Calculated properties

Calculations on D019 Ni3In (NM calculation) with r2SCAN+rVV10 yield a mean atomic volume of 12 Å^3/atom.

Calculations on K2Th3As3S2 (I4/mmm) with r2SCAN+rVV10 yield a mean atomic volume of 28 Å^3/atom.

With DFT-r2SCAN, we obtain for Zr5Bi3O (P63/mcm) a mean atomic volume of 21 Å^3/atom.

With DFT-r2SCAN, we obtain for hexagonal LuScPd (P-62m) a mean atomic volume of 22 Å^3/atom.

With r2SCAN+rVV10, we obtain for tetragonal SrTh5Sb3 (I4/mmm) a mean atomic volume of 31 Å^3/atom.

With DFT-r2SCAN, we obtain for Na (Im-3m) a mean atomic volume of 38 Å^3/atom. Measurements on it find a volume of 37.98 Å³/atom (78 K, diffraction).

Calculations on monoclinic Ta5SbSe3 (Cm) with r2SCAN+rVV10 yield a mean atomic volume of 19 Å^3/atom.

Calculations on BiAs3O6 (P21) with DFT-HSE06 yield a mean atomic volume of 18 Å^3/atom.

Calculations on cubic Os2FeSb (Fm-3m) with DFT-r2SCAN yield a mean atomic volume of 15 Å^3/atom.

Calculations on Mn3Ga7 (C2/m) with DFT-r2SCAN yield a mean atomic volume of 16 Å^3/atom.

With DFT-r2SCAN, we obtain for orthorhombic Mg2InN (Pmmn) a mean atomic volume of 17 Å^3/atom.

With DFT-r2SCAN, we obtain for Cs3Sc8Th3Se16 (R-3m) a mean atomic volume of 27 Å^3/atom.

With DFT-r2SCAN, we obtain for cubic nickel monoaluminide (NiAl) (P2_13) (NM calculation) a mean atomic volume of 12 Å^3/atom. In the lab, NiAl (Pm-3m) shows a volume of 11.96 Å³/atom (diffraction).

Calculations on orthorhombic Y3OsC (Cmcm) with DFT-PBEsol yield a mean atomic volume of 20 Å^3/atom.

With r2SCAN+rVV10, we obtain for Cs2NiTe2 (Cmmm) a mean atomic volume of 35 Å^3/atom.

With DFT-r2SCAN, we obtain for triclinic Pb8Cr7SiO32 (P1) a mean atomic volume of 15 Å^3/atom.

With HSEsol, we obtain for tetragonal BiCu16Ga8Al7Te32 (P-4) a mean atomic volume of 27 Å^3/atom.

Calculations on cubic Ba6ZrO8 (Fm-3m) with DFT-r2SCAN yield a mean atomic volume of 21 Å^3/atom.

With r2SCAN+rVV10, we obtain for MgAlSbTe (Pca21) a mean atomic volume of 31 Å^3/atom.

Calculations on monoclinic Ag23Hg(AsO4)7(SO4) (C2) with DFT-r2SCAN yield a mean atomic volume of 15 Å^3/atom.

Calculations on trigonal silicon carbide (SiC) (P-3m1) with DFT-r2SCAN yield a mean atomic volume of 11 Å^3/atom. Experimentally, SiC (51-layer polytype, R3m) has a volume of 10.34 Å³/atom (diffraction).

Calculations on monoclinic RbGaSe3 (Cc) with r2SCAN+rVV10 yield a mean atomic volume of 30 Å^3/atom.

Calculations on orthorhombic AgInSnSe2S2 (Imma) with DFT-r2SCAN yield a mean atomic volume of 24 Å^3/atom.

With DFT-r2SCAN, we obtain for cubic TiCo2Be (Fm-3m) a mean atomic volume of 11 Å^3/atom.